DFT results

HSE06 gives BaHCl [P4/nmm, No. 129] a calculated energy band gap of 4.52 eV.

r2SCANh gives Mg2OsH6 [R-3, No. 148] a calculated energy band gap of 4.61 eV.

GW (G0W0 from r2SCAN) gives HfSnS3 [Pnma, No. 62] (start: r²SCAN) a calculated energy band gap of 2.22 eV.

HSE06 predicts that Cs2NaAlP2 [Ibam, No. 72] has a calculated energy band gap of 2.28 eV.

r2SCAN predicts that Zn2SnO4 [Pbam, No. 55] has a calculated energy band gap of 1.99 eV.

r2SCAN+rVV10 predicts that SrCaInN [Pmmn] has a calculated energy band gap of 0.00 eV.

HSE06 gives SrZnCl4 [I41/a, No. 88] a calculated energy band gap of 5.96 eV.

HSE06 gives LiHgO [C2/m, No. 12] a calculated energy band gap of 2.12 eV.

HSE06 predicts that RbNaCoH5 [Pmmm, No. 47] has a calculated energy band gap of 2.79 eV.

HSE06 gives half-Heusler LiInSn a calculated energy band gap of 0.12 eV.

HSE06 predicts that Bi2O2S [I4/mmm, No. 139] has a calculated energy band gap of 1.55 eV.

r2SCAN predicts that BaAlSiBi [I4/mmm, No. 139] has a calculated energy band gap of 0.00 eV.

HSE06 predicts that SrCdSn2O6 [R3, No. 146] has a calculated energy band gap of 3.27 eV.

In experiments on NaLaW2O8 (I41/a), the optical gap is 4.07 eV (powder, UV absorption spectroscopy). HSE06 predicts that scheelite-type NaLaW2O8 [I-4, No. 82] has a calculated energy band gap of 5.71 eV.

PBEsol gives CaYHg2 [Fm-3m] a calculated energy band gap of 0.00 eV.

G0W0 with spin-orbit coupling gives RbGeH3 [Cm] a calculated energy band gap of 4.98 eV.

Experimentally, Ag2HgI4 (I-4) has a band gap of 2.45 eV (nanostructure, diffuse reflectance). r2SCAN+D4 gives tetragonal Ag2HgI4 a calculated energy band gap of 1.59 eV.

r2SCAN+rVV10 predicts that Tl3AgTe2 [P21/c, No. 14] has a calculated energy band gap of 0.75 eV.

HSE06 predicts that SrAuH [P-6m2, No. 187] has a calculated energy band gap of 2.14 eV.

HSE06 predicts that Mo3O6(BO3)2 [P31m, No. 157] has a calculated energy band gap of 3.49 eV.

r2SCAN predicts that Cs2SnH2Br4 [C2/m] has a calculated energy band gap of 3.98 eV.

HSE06 gives Li2CdSiO4 [Pmn21, No. 31] a calculated energy band gap of 4.58 eV.

HSE06 gives Sr6Mg2(CO4)(BO3)4 [Fd-3] a calculated energy band gap of 4.98 eV.

r2SCAN predicts that ThHfSn [P4/nmm] has a calculated energy band gap of 0.00 eV.

DD-r2SCANH with spin-orbit coupling gives CuAl2Te3I [Cm, No. 8] a calculated energy band gap of 2.21 eV.

HSE06 predicts that BeSb2 [C2221, No. 20] has a calculated energy band gap of 1.12 eV.

rev-vdW-DF2 predicts that Pb3Bi2O3 [P21/m] has a calculated energy band gap of 0.00 eV.

HSE06 gives K2Lu2SnO6 [Cmcm] a calculated energy band gap of 4.66 eV.

PBE gives Ca3NiGa2Ge3 [P-62m, No. 189] a calculated energy band gap of 0.00 eV.

HSE06 gives Cs2PbS3 [Cmcm, No. 63] a calculated energy band gap of 1.29 eV.

HSE06 predicts that LiZnBO3 [P-1, No. 2] has a calculated energy band gap of 5.75 eV.

HSE06 gives Ba2SrUO6 [R-3, No. 148] a calculated energy band gap of 4.22 eV.